First-principles data

r2SCAN+rVV10 run on NiCdBi intermetallic (space group F-43m) finished: atomic volume = 20.6 Å³/atom
DFT (r2SCAN) run on linnaeite (Co3S4) finished: atomic volume = 15.1 Å³/atom; vs measured: volume 14.91 Å³/atom (diffraction)
DFT-PBEsol run on Zr5CrSb2 (space group I4/mcm) finished: atomic volume = 20.7 Å³/atom
HSE06+D3 run on PbSnTeSe (space group R3m) finished: atomic volume = 29.1 Å³/atom
hybrid DFT (HSE06) run on LuVO3 (space group Pnma) finished: atomic volume = 10.9 Å³/atom
r2SCAN+rVV10 run on cesium lead bromide Cs2PbBr6 (space group Fm-3m) finished: atomic volume = 35.6 Å³/atom
hybrid DFT (HSE06) run on strontium yttrium scandium telluride SrYScTe4 (space group Pnma) finished: atomic volume = 32.6 Å³/atom
rev-vdW-DF2 run on Sr2ZnAl (space group R3m) finished: atomic volume = 34.7 Å³/atom
r2SCAN+rVV10 run on BaMo6Te3S3 (space group P-6) finished: atomic volume = 24.8 Å³/atom
r2SCAN+rVV10 run on LiScTe2 (space group P-3m1) finished: atomic volume = 25.5 Å³/atom
r2SCAN+rVV10 run on Pb2SeI2 (space group R-3m) finished: atomic volume = 36.5 Å³/atom
hybrid DFT (HSE06) run on rubidium barium phosphide RbBaP (space group Pnma) finished: atomic volume = 37.1 Å³/atom